DFT results

half-Heusler ErPdSb by optB88-vdW → elastic constant C33 145 GPa, elastic constant C44 47.7 GPa, elastic constant C66 47.7 GPa
Co3Al2Si3O12 garnet by PBE → formation energy -2.12 eV per atom
monoclinic Na2B8O13 (P2_1/c) by vdW-DF2 → volume 10.9 Å³ per atom; vs expt.: volume = 10.70 Å³/atom (diffraction)
hexagonal PbTaSe2 (P-6m2) by PBE → magnetic moment 0.00 μB per atom
MnPSe3 (R-3) by r2SCAN → spin moment of Mn 4.40 μB; vs expt.: ordered moment = 4.666 μB (layered rhombohedral, powder, for Mn, 15 K, neutron magnetic PDF)
hexagonal LuMnO3 (P6_3cm) by HSE06+D3 → spin moment of Mn 3.22 μB; vs expt.: ordered moment = 3.3 μB (for Mn, 10 K, neutron powder diffraction)
orthorhombic perovskite TbScO3 by r2SCAN0 (remark: 4f levels left out) → calculated least direct gap 7.55 eV; vs expt.: TbScO3 (Pnma): optical gap = 5.61 eV (extrapolated as a direct edge, at an unstated temperature, by spectroscopic ellipsometry, on a film)
hexagonal NiS by LDA → elastic constant C33 268 GPa, elastic constant C44 12.3 GPa, elastic constant C66 28.1 GPa
Na2ZnGe2S6 (Cc) by LDA → volume 21.7 Å³ per atom; vs expt.: volume = 22.68 Å³/atom (293 K, diffraction)
cubic CdSe (F-43m) by PBE+D3 → formation energy -0.56 eV per atom; vs expt.: CdSe (P63mc): formation enthalpy = -136 kJ/mol
hexagonal Pr3Ga3Ge2O10S3 (P-62c), using the r²SCAN-relaxed structure by DD-RSH-CAM (remark: 4f levels left out) → calculated band gap 5.64 eV
cubic Bi12GeO20 (I23) by r2SCAN+D4 → elastic constant C33 135 GPa, elastic constant C44 27.2 GPa, elastic constant C66 27.2 GPa; vs expt.: C44 = 25.5 GPa (cubic, single crystal)